Computed values

tetragonal YOF, +3% [110]/[001] shear strain | CAM-B3LYP | calculated smallest direct gap 9.918 eV; vs experimental value: unstrained YOF (R-3m): band gap 7.2 eV (powder)
WS2O in No. 191 | GGA-PBEsol | volume 22.6 Å³/atom
Al7PAs6 in R3m | HISS | calculated band gap 2.36 eV
yttrium gold arsenide YAu5As in No. 123 | r2SCAN meta-GGA | density of states within about 0.2 eV of the Fermi level 0.398 states/eV per atom